Computed values

* monoclinic K$_{2}$HOBr (#11), (010) surface plane, 8.4 Å film: HISS electron affinity 1.15 eV
* monoclinic FeTeO$_{3}$F (#14), Cu$_{i}^{×}$, 48-atom cell, from the pure elements: HSE06 (remark: not the ground state; doubtful: it includes the strain energy of another functional's geometry) formation energy 1.35 eV
* monoclinic TaMo$_{4}$S$_{10}$ (#8), V$_{S}^{×}$ (site 7 of 10), 30-atom cell, from the pure elements: HSE06+D3(BJ) (remark: doubtful: it includes the strain energy of another functional's geometry) formation energy 3.71 eV
* monoclinic Sn$_{5}$GeSi$_{4}$ (#8), P$_{Si}$ (next to 4 Sn), 1 in 12: LDA computed gap between filled and empty levels 0.000 eV
* CsAg2Br2Cl (Ama2): HSE06@PBE computed band gap 3.42 eV
* rhombohedral Al$_{2}$PAs (#166), As$_{Al}^{×}$ (next to 6 As), 32-atom cell, from the pure elements: PET-OMAD-S (machine-learned potential) formation energy 0.85 eV
* InGaAl2P4 (I-42m), (100) surface, 11.1 Å film: r2SCAN computed smallest direct gap 1.611 eV
* trigonal Mg$_{2}$Ga$_{2}$S$_{2}$Se$_{3}$ (#164), sheet, 2 layers: rVV10 electron affinity 4.58 eV
* tetragonal Mn$_{3}$GeC (#140): MACE-MPA-0 (machine-learned potential) volume 11.2 Å³/atom [lab value: volume 11.68 Å³/atom (diffraction)]
* tetragonal Y$_{2}$Pt$_{3}$AgGe$_{4}$ (#115), V$_{Pt}^{×}$ (4-fold site), 30-atom cell: rMS-RPBEl density of states within about 0.4 eV of the Fermi level 0.399 states/eV per atom
* Ba2Zr3O8 (C2/m), Lu substituting for Zr (site 1 of 2), 1 in 6: HSE06 computed widest gap near the Fermi level 4.653 eV, computed gap between filled and empty levels 0.414 eV, net spin moment of the cell 1 μB, largest spin moment on one atom 0.221 μB
* tetragonal LaZnPO (#129), (100) surface plane, 8.0 Å film: BEEF-vdW (remark: doubtful: it includes the strain energy of another functional's geometry) surface energy 0.90 J/m2
* tetragonal FeIn$_{3}$ (#136): PBEsol formation energy 0.00 eV/atom
* monoclinic LaTl$_{5}$Te$_{4}$ (#12), (100) surface plane, 9.9 Å film: r2SCAN surface energy 0.11 J/m2
* orthorhombic MgSiN$_{2}$, Co$_{Mg}$, 1 in 8: PBEsol computed gap between filled and empty levels 0.810 eV
* monoclinic ScInCrF$_{6}$ (#5), V$_{F}^{×}$ (site 3 of 3), 27-atom cell, from the pure elements: optPBE-vdW (remark: doubtful: it includes the strain energy of another functional's geometry) formation energy 5.70 eV
* monoclinic Ga$_{8}$PAs$_{7}$ (#3), Cd$_{Ga}$ (site 3 of 4), 1 in 16: HSE06 computed widest gap near the Fermi level 1.325 eV, computed gap between filled and empty levels 0.000 eV
* monoclinic RbCuTe$_{3}$ (#15), (001) surface plane, 11.5 Å film: HSE06 (remark: doubtful) computed band gap 0.37 eV
* triclinic Ca$_{4}$Cu (#2), Li$_{Cu}$, 1 in 6: PBEsol substitution energy 0.37 eV
* monoclinic WGeAs (#12), Ge$_{i}^{×}$, 36-atom cell: r²SCAN+D3(BJ) computed gap between filled and empty levels 0.000 eV
* tetragonal Ni$_{5}$GeSi (#123), In$_{Ge}$, 1 in 4: optB88-vdW density of states within about 0.4 eV of the Fermi level 0.583 states/eV per atom
* orthorhombic Mg$_{3}$CrN$_{4}$ (#31), Si$_{N}$ (site 1 of 3), 12.5% Si: LDA computed gap between filled and empty levels 0.000 eV
* Zr3NbAl12 (P4mm), Ge substituting for Al (site 2 of 8), 1 in 24: r2SCAN density of states within about 0.4 eV of the Fermi level 0.304 states/eV per atom
* cubic Ca$_{3}$Ir$_{4}$Ge$_{4}$ (#217), Ge$_{Ir}^{×}$, 33-atom cell: SG4 density of states within about 0.4 eV of the Fermi level 0.293 states/eV per atom